First-principles data

defect chalcopyrite cadmium gallium selenide (+4.5% biaxial strain parallel to (001)) was studied in LDA, where its atomic volume equals 25.3 Å^3/atom. Experimentally, unstrained CdGa2Se4 (I-4) has a volume of 25.28 Å³/atom (diffraction).
NbWSi4 (C2/m) (-1% biaxial strain in the (001) plane) was studied in r²SCAN, where its longest Si–X distance (X = first-shell neighbor) equals 2.700 angstrom and its out-of-plane strain normal to (001) equals 0.651 %.
FeSi-type RuGe (ε_biax = +2% in the (111) plane, all other strains zero) was studied in GGA-PBE, where its average nearest-neighbor distance equals 2.485 angstrom, its shortest Ru–neighbor distance in the first coordination shell equals 2.465 angstrom and its longest Ru–X distance (X = first-shell neighbor) equals 3.054 angstrom.
AgBiSe₂ (silver bismuth selenide) (R3̄m) was studied in GGA-PBEsol, where its density equals 6.227 g cm⁻³, its average nearest-neighbor distance equals 2.551 angstrom, its lattice parameter a equals 4.284 angstrom, its unit cell dimension c equals 23.89 angstrom and its mean first-shell distance at the Se site equals 2.428 angstrom. In the lab, AgBiSe2 (room-temperature phase, hexagonal, P-3m1) shows a density of 7.94 g/cm³ (298 K, X-ray).
Within TPSS, WNbO₄ (Cmmm) is found to have a density of states within about 0.2 eV of the Fermi energy of 0.458 states/eV per atom.
NiFeSi₄ (P4/mmm) was studied in PET-OMat-S (machine-learned potential), where its shear modulus (VRH average) equals 42.70 GPa, its Hill-averaged Young's modulus equals 116.5 GPa, its elastic modulus C11 equals 208.8 GPa, its elastic modulus C12 equals 96.02 GPa, its elastic modulus C13 equals 126.3 GPa and its elastic modulus C33 equals 176.6 GPa.
Within r²SCAN, Ir₃Gd (Pm3̄m) is found to have a calculated VBM–CBM gap of 0.00 eV.
AlGa₃P₄ (P4̄m2) (lattice parameters set to Ga₃AlAs₄ values) was studied in r²SCAN, where its shear modulus (VRH average) equals 49.30 GPa, its Hill-averaged Young's modulus equals 112.1 GPa, its elastic modulus C11 equals 123.1 GPa, its elastic modulus C12 equals 5.28 GPa and its elastic modulus C13 equals 26.27 GPa.